First-principles data

| Crystal | Symmetry | System | Functional | Remark | Result | expt. |
|---|---|---|---|---|---|---|
| NbW2Ge2Si4 | Fmm2 | -0.75% uniaxial strain along [010] | HSE12+SOC | - | DOS within ~0.2 eV of EF 0.223 states/eV per atom | - |
| NaGaCl3Br | Cm | -3.6% axial strain along [010] at fixed cross-section | DFT-HSE06 | - | calculated bandgap energy 5.33 eV | - |
| TiZn2Al5 | C2/m | -1% biaxial strain parallel to (010) | DFT-r2SCAN | - | average volume per atom 15.6 Å³ per atom | - |
| rock salt indium monotelluride | - | under uniaxial strain of +1% in the [110] direction | PET-MAD-S 1.6 (machine-learned potential) | - | average volume per atom 30.4 Å³ per atom | unstrained InTe (Fm-3m): volume = 29.22 Å³/atom (diffraction) |
| TiFe4Al8 | I4/mmm | at p = 5 GPa | MVS | doubtful | net magnetization 0.54 μB/atom | - |
| ScCsSe2 | R-3m | - | DFT-PBEsol | - | volumetric mass density 4.969 g/cm³; average nearest-neighbor distance ⟨dNN⟩ 2.915 angstrom; a-axis length 3.990 angstrom; c-axis lattice parameter 24.42 angstrom; avg. NN distance at the Sc site (6 neighbors) 2.726 angstrom | - |
| Rb2SiH6 | Fm-3m | - | DFT-HSE06 | - | electron effective mass m* 0.44 m0 | - |
| MgCu2-type ZrFe2 | - | -1.5% biaxial strain parallel to (001) | SevenNet-0 (machine-learned potential) | - | strain energy 4.165 meV/atom; average in-plane stress (σxx + σyy)/2 (tensile > 0) -3.112 GPa | - |
| CuGaSnSe4 | Imma | - | DFT-PBEsol | - | E_form -0.36 eV per atom | - |
| PbCd5S6 | P3m1 | - | DFT (LDA) | doubtful: it includes the strain energy of another functional's geometry | E_form -0.61 eV per atom | - |
| MgCu2GeSe4 | I-42m | - | DFT-PBEsol | - | E_form -0.46 eV per atom | - |
| Ta6W5Mo | Immm | - | r2SCAN+rVV10 | - | average volume per atom 16.6 Å³ per atom | - |
| Tl5Br4I | C2/m | - | OFR2 | doubtful | hole effective mass (harmonic mean over directions) 0.458 m0 | - |
| Zn4Cd6SeSTe8 | P1 | +0.5% biaxial strain parallel to (001) | MACE-MPA-0 (machine-learned potential) | - | strain energy 0.268 meV/atom; average in-plane stress (σxx + σyy)/2 (tensile > 0) 0.268 GPa | - |
| FeCoAl2 | P4/mmm | P4/mmm order with 67% unlike pairs | MACE-MPA-0 (machine-learned potential) | - | total energy with respect to the P4/mmm configuration with 33% unlike-atom pairs 5.666 meV/atom | - |
| MoRu12 | Im-3 | - | PET-OMat-S (machine-learned potential) | - | compression modulus 269 GPa | - |